Simulation summary

MACE-MPA-0 (machine-learned potential) run on ordered Cd0.2Hg0.8S in R3m (remark: without LO-TO splitting) finished: ω_max(Γ) = 265 cm-1
DFT (PBEsol) run on ordered AlP0.5Sb0.5 in R3m, 4 GPa (remark: without LO-TO splitting) finished: ω_max(Γ) = 442 cm-1
PET-OMAD-S+D3(BJ) (machine-learned potential) run on ordered Zr0.5Ti0.5NCl in Pmm2 (remark: without LO-TO splitting) finished: ω_max(Γ) = 692 cm-1
MACE-MPA-0 (machine-learned potential) run on GeHf2N4 in P21/m (remark: without LO-TO splitting) finished: ω_max(Γ) = 674 cm-1
EAM (force field) run on TaWCo4 in F-43m (remark: without LO-TO splitting) finished: ω_max(Γ) = 429 cm-1
MACE-MPA-0 (machine-learned potential) run on Sr2SO5 in C2/m (remark: without LO-TO splitting) finished: ω_max(Γ) = 1080 cm-1
DFT (PBE) run on Y2PdInGe4 in P4/mmm (remark: without LO-TO splitting) finished: ω_max(Γ) = 206 cm-1
PET-OMat-S (machine-learned potential) run on rock-salt TmAs in Fm-3m (remark: without LO-TO splitting) finished: ω_max(Γ) = 152 cm-1
PBE+D3(BJ) run on ordered MoS1.25Se0.75 in P3m1 (remark: without LO-TO splitting) finished: ω_max(Γ) = 460 cm-1
MACE-MPA-0 (machine-learned potential) run on Cs2AgAlF6 in Fm-3m (remark: without LO-TO splitting) finished: ω_max(Γ) = 491 cm-1
PET-MAD-S 1.6 (machine-learned potential) run on Al2AsSb in P-4m2, +2% uniaxial strain along [110], other dimensions held (remark: without LO-TO splitting) finished: ω_max(Γ) = 350 cm-1
rev-vdW-DF2 run on magnesium metastannate in R3m, +1% biaxial strain parallel to (0001) (remark: without LO-TO splitting) finished: ω_max(Γ) = 660 cm-1
Tersoff (force field) run on Si3C5 in P-43m, -1.5% biaxial strain in the (001) plane (remark: without LO-TO splitting) finished: ω_max(Γ) = 2280 cm-1
PET-MAD-S 1.6 (machine-learned potential) run on TaWAl2N4 in P3m1 (remark: without LO-TO splitting) finished: ω_max(Γ) = 844 cm-1
MACE-MPA-0 (machine-learned potential) run on Li3Ti2SbO6 in C2/m (remark: doubtful: it relaxed to a cell whose proportions differ from the given one's by over 8%; without LO-TO splitting) finished: ω_max(Γ) = 500 cm-1
LCBOP (force field) run on carbon, atomically thin sheet, biaxial strain ε∥ = +2.4% (remark: without LO-TO splitting) finished: ω_max(Γ) = 1348 cm-1
rigid-ion Morse (force field) run on Ba2ZrSnO6 in P4/mmm (remark: without LO-TO splitting) finished: ω_max(Γ) = 839 cm-1
SevenNet-0 (machine-learned potential) run on gadolinium scandium oxide in P3m1 (remark: without LO-TO splitting) finished: ω_max(Γ) = 559 cm-1; vs experimental value: GdScO3 (Pnma): highest zone-centre phonon = 669 cm⁻¹ (single crystal, polarized Raman scattering at room temperature)
r²SCAN+D3(BJ) run on InGa4AlP6 in R3 (remark: without LO-TO splitting) finished: ω_max(Γ) = 449 cm-1
DFT (PBEsol) run on ordered Al0.5Ga0.5BN2 in Amm2, +1% [001] uniaxial strain (remark: without LO-TO splitting) finished: ω_max(Γ) = 937 cm-1
PET-OMat-S (machine-learned potential) run on LaB2 in I4/mmm (remark: without LO-TO splitting) finished: ω_max(Γ) = 1117 cm-1
DFT (PBEsol) run on W2MoSi6 in C222, -2.4% biaxial strain in the (100) plane (remark: without LO-TO splitting) finished: ω_max(Γ) = 455 cm-1
DFT (PBEsol) run on magnesium tin nitride in R3m (remark: without LO-TO splitting) finished: ω_max(Γ) = 663 cm-1
DFT (PBE) run on Ba2SiN2Cl2 in C2/m (remark: without LO-TO splitting) finished: ω_max(Γ) = 1223 cm-1
MACE-MPA-0 (machine-learned potential) run on NbMo2Si6 in C222 (remark: without LO-TO splitting) finished: ω_max(Γ) = 408 cm-1
DFT (PBEsol) run on ordered W0.5Mo0.5O3 in P4mm (remark: without LO-TO splitting) finished: ω_max(Γ) = 1009 cm-1
MACE-MPA-0 (machine-learned potential) run on NbTi3O8 in C222 (remark: without LO-TO splitting) finished: ω_max(Γ) = 621 cm-1
PBE+D3(BJ) run on LuTlPI in R3m, -3.6% biaxial strain parallel to (0001) (remark: without LO-TO splitting) finished: ω_max(Γ) = 285 cm-1
PET-OMat-S (machine-learned potential) run on Mn2CoAgSb2 in R3m (remark: without LO-TO splitting) finished: ω_max(Γ) = 241 cm-1
PET-MAD-S 1.6 (machine-learned potential) run on ordered In0.25Ga0.25Al0.5Sb in Amm2 (remark: without LO-TO splitting) finished: ω_max(Γ) = 314 cm-1
DFT (PBE) run on CuPt-ordered Ga0.5Al0.5As (remark: without LO-TO splitting) finished: ω_max(Γ) = 349 cm-1
SevenNet-0+D3(BJ) (machine-learned potential) run on Ba3ZrHf2O9 in P-3m1 (remark: without LO-TO splitting) finished: ω_max(Γ) = 778 cm-1